{"compound": "VMgSiO₄", "space_group": "Imma", "method": "r2SCAN", "maximum on-site magnetic moment [Bohr magnetons]": 2.07, "magnetic polarization J [T]": 0.00, "lowest energy among non-FM spin configurations, referenced to FM [meV per magnetic atom]": -297}
{"compound": "Ca2NF", "space_group": "I41/amd", "method": "r2SCAN", "density ρ [g/cm³]": 3.07, "energy above the convex hull of competing phases [meV/atom]": -71, "energy of cohesion [eV/atom]": 4.72}
{"compound": "Cd₂Cs₄TeSe₃", "space_group": "Cm", "method": "r2SCAN+rVV10", "atomic volume [Å^3/atom]": 39.6}
{"compound": "Cu3Au-type Ni₃Mn", "system": "transition: Curie", "method": "PBE linear response, mean field", "MFA Curie temperature from linear-response J_ij [K]": 1040}
{"compound": "intermetallic LiLaSn", "space_group": "P6₃/mmc", "method": "r2SCAN", "density ρ [g/cm³]": 5.42, "energy above the convex hull of competing phases [meV/atom]": 42, "energy of cohesion [eV/atom]": 3.67, "electronic density of states at the Fermi level N(E_F) [per eV per atom]": 0.25}
{"compound": "magnesium zirconium iodide (Mg₂ZrI₆)", "space_group": "P3̄m1", "method": "r2SCAN+rVV10", "magnetic moment per atom [μB/atom]": 0.00}
{"compound": "intermetallic Na₂PdPb", "space_group": "F4̄3m", "method": "PBE", "magnetic moment per atom [μB/atom]": 0.00}
{"compound": "Sr2OI2", "space_group": "Ibam", "lab value": "volume 31.09 Å³/atom (173 K, diffraction)", "method": "PBE", "atomic volume [Å^3/atom]": 32.9}